1T-NbS2 (space group P-3m1), C substituting for S, 5.56% C by PBEsol+DMFT → maximum long-time d-shell magnetic moment in the paramagnetic phase 0.142 μB, largest instantaneous d-electron local moment 1.673 μB
Mn2FeCoN4 (space group I-4), nickel on the manganese site (site 1 of 2), 1 in 8 by r2SCAN → lattice parameter along the a axis 4.218 angstrom, lattice parameter c 8.444 angstrom, doped-site bond distance d_avg, averaged over the 4 nearest neighbours 1.891 angstrom, relative change in mean atomic volume 0.170 %
HfSi2 (space group C2/c), Al substituting for Hf, 1 in 10 by r2SCAN → lattice parameter along the a axis 3.656 angstrom, unit-cell parameter b 14.69 angstrom, lattice parameter c 3.625 angstrom, doped-site bond distance d_avg, averaged over the 10 nearest neighbours 2.768 angstrom, relative change in mean atomic volume 0.253 %
CaMnRuSi2(100) surface (space group I-4m2), 6.0 Å film by HISS → calculated Eg 0.00 eV
Ca3Pt6B2Si (space group C2/m), neutral Ca vacancy (20-fold site), 36-atom cell by PBEsol → DOS near EF (about ±0.4 eV) 0.314 states/eV per atom
HfPdSb (space group Pnma) by PBEsol → DOS near EF (about ±0.4 eV) 0.424 states/eV per atom
ordered HfZr0.5Ti0.5O (space group C2/m) by vdW-DF3-opt2 → DOS near EF (about ±0.4 eV) 0.342 states/eV per atom
ordered In0.5Al0.5Se(001) surface (space group C2/c), 9.8 Å film by HSE06 → calculated Eg (direct) 2.116 eV
Co2V2O7(110) surface (space group C2/m), 9.8 Å film by PBEsol → surface energy 0.52 J m⁻²
GaB4P5 (space group R3m) by PBEsol (remark: doubtful: it relaxed to a cell whose proportions differ from the given one's by over 8%) → DOS near EF (about ±0.4 eV) 0.115 states/eV per atom
PtAgBi2O6 (space group R3), neutral boron in an interstitial position, 30-atom cell by PBEsol → DOS near EF (about ±0.4 eV) 0.047 states/eV per atom
Hf7PdN8 (space group Cm), far pair by PBEsol (remark: doubtful: a label or description may not fit the structure that was computed) → minimum Pd–Pd separation 2.698 angstrom
LaIrGe(001) surface (space group P2_13), 9.7 Å film by MS-PBEl → DOS near EF (about ±0.2 eV) 0.608 states/eV per atom
ZnO(110) surface (space group I4/m), 11.6 Å film by PBEsol → conduction band minimum below the vacuum level 4.50 eV [observed: ZnO (P63mc): electron affinity = 4.2 eV]
2H-WTe2 (space group P63/mmc), Ti substituting for W, 12.5% Ti by PBE0 (remark: doubtful: a hybrid seldom loses a moment, so this one has probably kept a false state from its start) → calculated largest energy gap near the Fermi level 1.000 eV, calculated ε(lowest unoccupied) − ε(highest occupied) 1.000 eV, total spin magnetic moment of the cell 0.000 μB, highest spin magnetic moment among all atomic sites 0.000 μB [observed: WTe2 (1T', 6-layer polytype): band gap = 0.06 eV (quantum spin Hall monolayer on bilayer graphene/6H-SiC, ARPES)]
Hf2SnSe6 (space group C2/m), sheet, 2 layers by optB88-vdW → conduction band minimum below the vacuum level 5.84 eV
Ni3Au2CuSn6 (space group P-3m1), neutral gold vacancy, 36-atom cell by HSE06 → DOS near EF (about ±0.4 eV) 0.344 states/eV per atom
ordered Zr0.75Ti0.25S2, sheet by HISS → calculated largest energy gap near the Fermi level 2.012 eV, calculated ε(lowest unoccupied) − ε(highest occupied) 2.012 eV
GdRu4Sn6 (space group I-42m), (001) surface, 9.8 Å film by HSE06 → DOS near EF (about ±0.2 eV) 0.397 states/eV per atom, electron spin polarization in an energy window around EF -10.35 %, highest spin magnetic moment among all atomic sites 7.216 μB
BaCuSi (space group P4/nmm), (100) surface, 10.4 Å film by rev-vdW-DF2 → calculated Eg 0.00 eV
BeH2 (space group I-42d), neutral native hydrogen interstitial, 48-atom cell, Be-rich by rev-vdW-DF2 (remark: doubtful: it includes the strain energy of another functional's geometry) → formation enthalpy 2.66 eV
Mn3Ge(311) surface (space group Pm-3m), 5.4 Å film by r2SCAN (remark: doubtful) → work function 3.83 eV
Hg5SeTe4 (space group I-4) by PET-OMat-S+D3(BJ) (machine-learned potential) → mean atomic volume 34.0 Å³/atom
Ca3PdAl3Ge2(10-10) surface (space group P-62m), 18.0 Å film by PBEsol → surface energy 1.14 J m⁻²
Ge6STe5 (space group Pm), neutral Te vacancy (site 4 of 5), 24-atom cell, from the pure elements by HSE06 (remark: doubtful: it includes the strain energy of another functional's geometry) → formation enthalpy 1.82 eV
MgNi5P2 (space group Immm), (010) surface, 9.6 Å film by BEEF-vdW (remark: doubtful: it includes the strain energy of another functional's geometry) → surface energy 1.64 J m⁻²
MgLa4Ag2Cu (space group C2/m) by PBEsol → DOS near EF (about ±0.4 eV) 1.057 states/eV per atom
In5GaSb6(100) surface (space group C2), 13.7 Å film by r2SCAN → conduction band minimum below the vacuum level 3.99 eV
BaAgBi(100) surface (space group P4/nmm), 10.0 Å film by HISS+SOC → ionisation energy 2.89 eV
YAl4Sn (space group F-43m), neutral tin vacancy, 48-atom cell by MVS → DOS near EF (about ±0.4 eV) 0.524 states/eV per atom
Hf3RuCu2(110) surface (space group P4/mmm), 9.1 Å film by PBEsol → calculated Eg 0.00 eV
coloradoite (HgTe) by HISS → calculated largest energy gap near the Fermi level 0.332 eV, calculated ε(lowest unoccupied) − ε(highest occupied) 0.332 eV [observed: band gap = 0 eV (a semimetal, at an unstated temperature)]